[rev-vdW-DF2] 4Hb-TaSe2: atomic volume = 21.7 Å^3/atom; vs observed: volume = 21.75 Å³/atom (diffraction)